| crystal | space group | system | method | remark | bulk modulus [GPa] | lab value |
|---|---|---|---|---|---|---|
| SnS2 | R-3m | - | rev-vdW-DF2 | - | 33 | SnS2 (P-3m1): bulk modulus 27.9 GPa |
| TaNb<sub>6</sub>Co<sub>6</sub> | R-3m | - | SevenNet-l3i5 (machine-learned potential) | - | 214 | - |
| MnCu<sub>3</sub>Zn<sub>4</sub> | P4/mmm | - | MACE-MPA-0 (machine-learned potential) | - | 104 | - |
| NbCu<sub>3</sub> | Fm-3m | - | DFT-PBEsol | - | 183 | - |
| AgCu<sub>2</sub>Sb<sub>4</sub> | R-3m | - | DFT-PBEsol | - | 79 | - |
| CdZn<sub>2</sub>S<sub>3</sub> | P3m1 | - | DFT-PBEsol | - | 71 | - |
| Pb<sub>4</sub>Sn<sub>2</sub>Se<sub>5</sub>Te | P3m1 | - | DFT-PBEsol | - | 51 | - |
| V<sub>2</sub>Cu | Fmmm | - | DFT-PBEsol | - | 185 | - |
| V<sub>3</sub>MoN<sub>2</sub> | P3m1 | - | DFT-PBEsol | - | 262 | - |
| epsilon-iron monosilicide | P2<sub>1</sub>3 | - | DFT-PBEsol | - | 239 | bulk modulus 176 GPa (B20, single crystal, single-crystal X-ray diffraction) |
| GaAlS2 | P-6m2 | - | HSE06+D3 | - | 27 | - |
| Cr<sub>3</sub>Fe | Pm-3n | - | DFT-PBEsol | doubtful | 288 | - |
| PuSi<sub>3</sub> | P4/mmm | - | DFT-r2SCAN | - | 101 | - |
| GaNbO4 | Pnc2 | - | PET-OMat-S (machine-learned potential) | - | 171 | - |
| ScMnFe2C | P4/mmm | - | DFT-PBEsol | doubtful | 193 | - |
| Ta6MoW4Rh | Imm2 | - | SevenNet-l3i5 (machine-learned potential) | - | 242 | - |
| Ba<sub>4</sub>SbTe<sub>2</sub>Cl | I4/mmm | - | DFT-PBEsol | - | 29 | - |
| MgCdZnS3 | P63mc | - | DFT-PBEsol | - | 64 | - |
| Sc2FeZn4Ge2 | I4/mmm | - | DFT-PBEsol | - | 96 | - |
| Ti<sub>2</sub>BiAs | R-3m | - | DFT-HSE06 | - | 105 | - |
| UNiGa | P-62m | - | SevenNet-l3i5 (machine-learned potential) | - | 107 | - |
| CoAg<sub>3</sub>Au<sub>2</sub>Sn<sub>8</sub> | Pm | - | PET-OMat-S (machine-learned potential) | - | 62 | - |
| ZnSnCl<sub>6</sub> | P312 | - | DFT-PBEsol | - | 40 | - |
| Ga2AlN3 | C222 | - | DFT-PBEsol | - | 193 | - |
| In<sub>4</sub>BN<sub>2</sub>As<sub>3</sub> | R3m | - | PET-OMAD-S (machine-learned potential) | - | 78 | - |
| Zn<sub>2</sub>SnSiAs<sub>4</sub> | Ama2 | - | SevenNet-0 (machine-learned potential) | - | 52 | - |
| PbInAsSe | R3m | - | SevenNet-0 (machine-learned potential) | doubtful: the cell is unstable against strain in DFT | 31 | - |
| CuGa<sub>2</sub>Te<sub>4</sub> | I-42m | initial structure Fmm2 | DFT-HSE06 | - | 33 | - |
| FePdS<sub>2</sub> | P-6m2 | with the lattice vectors of VPdS<sub>2</sub> | DFT-HSE06 | - | 98 | - |
| U<sub>2</sub>RhMg<sub>8</sub> | P4/mmm | - | PET-OMat-S (machine-learned potential) | - | 43 | - |
| MgZn4S3Se2 | Imm2 | - | DFT-r2SCAN | - | 69 | - |
| Fr<sub>3</sub>CuAg<sub>2</sub>As<sub>2</sub> | C2/m | - | PET-MAD-S 1.6 (machine-learned potential) | - | 22 | - |